crystal, space group, case, method, remark, result, lab value
monoclinic Na4Sb3Br3, "Cm, #8", -, DFT-PBE, -, calculated band gap Eg 0.0 eV, -
half-Heusler TaFeSb, F-43m, -, WC, -, calculated smallest direct gap 1.562 eV, -
HfSiO4, I-4m2, +0.75% biaxial strain in the (001) plane, DFT (LDA), -, total (electronic + ionic) dielectric constant 16, "unstrained HfSiO4 (I41/amd): static permittivity = 9.71 (powder, LCR meter at 1 MHz)"
Cs2ZnSeSO6, R-3m, -, DFT-PBEsol, -, lattice parameter a 5.522 Å; cell parameter along the c axis 41.96 Å; ρ 4.840 g/cc; average nearest-neighbor distance 1.949 Å; distance from cesium to the closest atom in its first coordination shell 3.077 Å; distance from Cs to its farthest first-shell neighbor 3.751 Å, -
orthorhombic silicon dioxide, "Pna21, #33", +1.2% [010] uniaxial strain, Vashishta (force field), -, volume 14 Å³/atom, unstrained SiO2 (P3221): volume = 12.55 Å³/atom (diffraction)
tetragonal Cs3HI2, "P4/mmm, #123", -, PBE+D3(BJ), without LO-TO splitting, ω_max(Γ) 516 1/cm, -
In5AlN2Sb4, P3m1, -, DFT-PBEsol, -, E_f 0.1 eV atom⁻¹, -
tetragonal FeAsP, "P41212, #92", -, DFT-PBE, -, magnetic moment 0.5 μ_B/atom, -
tetragonal calcium zinc hydride Ca2ZnH6, "I4/mmm, #139", -, DFT (r2SCAN), doubtful, hole conductivity effective mass (directional harmonic mean) 0.346 mₑ, -
tetragonal Sr2SbNbO6, "P4/mmm, #123", -, MS2, -, calculated band gap Eg 0.0 eV, -
Cd4Se3S, Pm-3m, on the lattice of Sn4Se3S, DFT-PBE, -, average nearest-neighbor distance 2.997 Å; Cd-site bond length averaged over the 6 nearest neighbours 2.997 Å, -
hexagonal zirconium monocarbide, "P63/mmc, #194", external pressure of 10 GPa, DFT (r2SCAN), -, lattice parameter a 3.323 Å; cell parameter along the c axis 5.238 Å; ρ 6.846 g/cc; average nearest-neighbor distance 2.323 Å; distance from zirconium to the closest atom in its first coordination shell 2.323 Å; distance from Zr to its farthest first-shell neighbor 2.323 Å, ZrC (Fm-3m) at ambient pressure: density = 6.51 g/cm³
tetragonal SiGe, "I-4m2, #119", -, DFT-PBEsol, -, lattice parameter a 4.943 Å; cell parameter along the c axis 2.733 Å; ρ 5.008 g/cc; average nearest-neighbor distance 2.564 Å; minimum Si–neighbor distance d_min 2.564 Å, -
orthorhombic Ta-Ir-Co compound Ta2IrCo5, "Amm2, #38", -, MACE-MPA-0 (machine-learned potential), -, bulk elastic modulus 258 GPa, -
hexagonal lanthanum praseodymium chloride LaPrCl6, "P-6, #174", "(0001)-plane biaxial strain: +2.4%, cell clamped out of plane", DFT-PBEsol, -, largest on-site spin moment 1.918 μ_B; elastic strain energy 5.245 meV per atom; ⟨σ∥⟩ (tension positive) 1.464 GPa, -
tetragonal Bi2OSI2, "P-4m2, #115", -, PBE+D3(BJ), -, hole conductivity effective mass (directional harmonic mean) 0.880 mₑ, -
hexagonal vanadium mononitride, "P63mc, #186", using the AlN cell parameters, DFT-PBEsol, -, lowest ω_opt(Γ) (< 0 if imaginary) 146.2 1/cm, -
tetragonal Ta-Ir-Co compound TaIrCo2, "P4/mmm, #123", -, DFT-PBEsol, -, elastic stiffness constant C13 202.1 GPa; elastic stiffness constant C33 445.6 GPa; elastic stiffness constant C44 207.8 GPa; Hill-averaged Poisson ratio 0.265; polycrystalline P-wave velocity 5.689 km s⁻¹; transverse elastic wave velocity in the polycrystal 3.219 km s⁻¹, -
WO3, P4/nmm, -4.5% biaxial strain in the (110) plane, DFT-PBE, -, lowest ω_opt(Γ) (< 0 if imaginary) -317.9 1/cm, -
Li2HfMoO6, R-3, -, PBEsol0, -, calculated smallest direct gap 4.465 eV, -
tetragonal potassium scandium titanium oxide KScTi2O6, "P4/mmm, #123", -, revTPSS, doubtful, conduction-band effective mass 0.59 mₑ, -
rhombohedral Co-Pt-Cu compound Co2PtCu4, "R3m, #160", -, EAM (force field), without LO-TO splitting, ω_max(Γ) 282 1/cm, -
hexagonal barium aluminum germanide BaAlGe, "P-6m2, #187", +1.5% (0001) biaxial strain, PET-OMAD-S (machine-learned potential), -, elastic strain energy 4.504 meV per atom; ⟨σ∥⟩ (tension positive) 1.671 GPa, -
tetragonal Fe-Pt-Ni compound Fe9PtNi2, "P4/mmm, #123", external pressure of 5 GPa, MACE-MPA-0 (machine-learned potential), doubtful: it relaxed to a cell whose proportions differ from the given one's by over 8%, volume 12 Å³/atom, -